Simulation summary

Crystal & Symmetry & Case & Functional & Remark & Result & measured \\
\hline
cubic Fr$_2$NbBr$_6$ & Fm$\bar{3}$m & (111) surface plane, 12.4-Å-thick slab & DFT-r2SCAN & - & electronic density of states near the Fermi level (within about 0.2 eV) 1.391 states/eV per atom & - \\
arsenopyrite-type RhSb$_2$ & - & (001) surface plane, 12.0-Å-thick slab & DFT-PBEsol & - & surface energy per unit area 1.01 J m-2 & - \\
tetragonal Na$_4$NpO$_5$ & I4/m & - & MACE-MPA-0 (machine-learned potential) & - & enthalpy of formation -2.36 eV per atom & formation enthalpy -2.4 eV/atom (298.15 K, solution calorimetry) \\
Mo6Ni7 & R-3m & - & r2SCAN+rVV10 & - & enthalpy of formation 0.00 eV per atom & - \\
orthorhombic Sr$_2$ZnSb$_2$ & Ibam & - & DFT-PBEsol & - & enthalpy of formation -0.84 eV per atom & - \\
cubic NbRhCoGa & F$\bar{4}$3m & (110) surface plane, 6.4-Å-thick slab & DFT-r2SCAN & - & net spin moment 0.22 μB/atom & - \\
InCu3O2 & Cmce & (110) surface, 6.9 Å film & DFT-HSE06 & - & theoretical direct gap E$_g$,dir 1.053 eV & - \\
wolframite-type GaNbO$_4$ & - & (001) surface plane, 9.9-Å-thick slab & DFT-HSE06 & - & average distance from each atom to its closest neighbor 1.876 angstrom; slab thickness between the outermost nuclei 9.071 angstrom; smallest interatomic separation 1.798 angstrom & - \\
AuCu6Ga & P-6m2 & neutral Cu vacancy (site 2 of 2), 24-atom cell, from the pure elements & SevenNet-l3i5 (machine-learned potential) & - & defect formation energy 0.62 eV & - \\
orthorhombic Ba$_2$Ag$_4$Bi$_3$Sb & C222 & germanium replacing bismuth (5-fold site), substitution level 1/9 & DFT-PBEsol & - & electronic density of states near the Fermi level (within about 0.4 eV) 0.368 states/eV per atom & - \\
hexagonal PdCu$_2$Sn$_2$ & P$\bar{6}$m2 & (11$\bar{2}$0) surface plane, 6.6-Å-thick slab & SOGGA & - & workfunction 4.56 eV & - \\
orthorhombic SrAg$_4$Ge$_2$ & Cmmm & - & PET-OMat-S (machine-learned potential) & without LO-TO splitting & ω$_{max}$(Γ) 187 cm⁻¹ & - \\
tetragonal CaHfIr & P4/nmm & - & DFT-PBEsol & - & theoretical E$_{gap}$ 0.00 eV & - \\
hexagonal Ti$_2$W$_2$AlC$_3$ & P6$_3$mc & - & AM05 & doubtful: it includes the strain energy of another functional's geometry & enthalpy of formation -0.55 eV per atom & - \\
tetragonal CaCo$_2$P$_2$ & P4/nmm & (100) surface plane, 11.5-Å-thick slab & DFT-PBEsol & - & workfunction 3.89 eV & - \\
tetragonal Sc$_5$Ir$_4$Ga & P4/mmm & - & DFT (LDA) & doubtful: it includes the strain energy of another functional's geometry & enthalpy of formation -0.98 eV per atom & - \\
hexagonal Hf$_6$PtTe$_2$ & P$\bar{6}$2m & - & DFT-r2SCAN & - & lattice parameter along the a axis 7.679 angstrom; c lattice constant 3.701 angstrom; density 13.37 g/cm³; average distance from each atom to its closest neighbor 2.827 angstrom; smallest interatomic separation 2.661 angstrom & - \\
Zr6ZnSb2 & P-62m & - & WC & - & electronic density of states near the Fermi level (within about 0.4 eV) 0.783 states/eV per atom & - \\
hexagonal Ba$_2$Ga$_3$Si & P$\bar{6}$m2 & (11$\bar{2}$0) surface plane, 6.5-Å-thick slab & DFT-HSE06 & - & theoretical E$_{gap}$ 0.00 eV & - \\
triclinic Ti$_3$Te & P1 & - & DFT-HSE06 & - & electronic density of states near the Fermi level (within about 0.4 eV) 0.540 states/eV per atom & - \\
IrB & - & (100)-oriented slab, roughly 8 Å in thickness, outermost Ir sites occupied by Co & HSE03 & - & net spin moment 0.25 μB/atom & - \\
cubic Fe$_{13}$Ge$_3$ & Pm$\bar{3}$m & magnesium replacing iron (site 2 of 4), substitution level 1/26 & DFT-r2SCAN & - & substitutional energy 1.34 eV & - \\
trigonal Nd$_2$CN$_2$O$_2$ & P$\bar{3}$m1 & - & DFT-PBEsol & - & volume 15.0 Å³ per atom & - \\
triclinic P$_2$S$_7$ & P$\bar{1}$ & - & TM & - & theoretical widest DOS gap near the Fermi level E$_F$ 2.091 eV; theoretical energy gap between occupied and unoccupied states 2.091 eV & - \\
triclinic BiNbO$_4$ & P$\bar{1}$ & platinum replacing bismuth (7-fold site), doped with 12.5% platinum & DFT-PBEsol & doubtful: the cell isn't fully relaxed & net magnetic moment of the simulation cell (spin only) 1 Bohr magnetons; largest local magnetic moment (spin contribution) 0.391 Bohr magnetons & - \\
monoclinic Ba$_2$LaCu$_5$S$_6$ & C2/m & - & DFT-HSE06 & - & theoretical widest DOS gap near the Fermi level E$_F$ 1.806 eV; theoretical energy gap between occupied and unoccupied states 1.806 eV & - \\
tetragonal TaMo & P4mm & (110) surface plane, 4.5-Å-thick slab & DFT-HSE06 & doubtful & electronic density of states near the Fermi level (within about 0.2 eV) 0.967 states/eV per atom & - \\
ScZr2Al & P4/mmm & neutral N interstitial, 32-atom cell & DFT-r2SCAN & - & electronic density of states near the Fermi level (within about 0.4 eV) 0.891 states/eV per atom & - \\
triclinic Cd$_3$Hg$_4$STe$_6$ & P1 & indium replacing mercury (site 2 of 4), substitution level 1/8 & DFT-HSE06 & doubtful: it includes the strain energy of another functional's geometry & substitutional energy 0.29 eV & - \\
tetragonal Ti$_2$PdSi$_2$ & P4/mbm & neutral titanium vacancy, pure-element reservoirs, 30-atom supercell & DFT-PBEsol & - & defect formation energy 2.82 eV & - \\
tetragonal HfRhPtIn & I$\bar{4}$m2 & (100) surface plane, 6.3-Å-thick slab & r2SCAN+SOC & - & workfunction 4.26 eV & - \\
Co8Ga7Ni & I4/mmm & close pair & DFT-r2SCAN & doubtful: the cells may be in different spin or electronic states, so their differences needn't come from the stated change & pair binding energy (negative = bound) -0.352 eV & - \\